We ran DFT-HSE06 on Gd2Nb2PO7 [P1] (middle dopant pair) and found that its calculated widest gap near the Fermi level is 1.873 eV, its calculated gap between filled and empty levels is 1.873 eV, its net spin moment of the cell is 28 μB and its largest spin moment on one atom is 6.848 μB.

We ran DFT-HSE06 on Li at the S position (site 3 of 3) in titanium trisulfide (TiS3) [P21/m] (1 in every 24 substituted) (remark: doubtful: a hybrid seldom loses a moment, so this one has probably kept a false state from its start) and found that its calculated widest gap near the Fermi level is 1.048 eV, its calculated gap between filled and empty levels is 0.000 eV, its net spin moment of the cell is 0.000 μB and its largest spin moment on one atom is 0.011 μB. Experiment gives undoped TiS3 (P21/m) an optical gap of 1.0 eV (rounded literature value).

We ran DFT-HSE06 on Sc at the Sn position in calcium orthostannate (Ca2SnO4) [Pbam] (1 in every 4 substituted) and found that its calculated widest gap near the Fermi level is 3.849 eV, its calculated gap between filled and empty levels is 0.644 eV, its net spin moment of the cell is 1 μB and its largest spin moment on one atom is 0.350 μB. Measurements on undoped Ca2SnO4 (Pbam) find a band gap of 5.05 eV.

When LuBi3O6 [R-3] is calculated with DFT-HSE06, the calculated widest gap near the Fermi level is 3.610 eV and the calculated gap between filled and empty levels is 3.610 eV.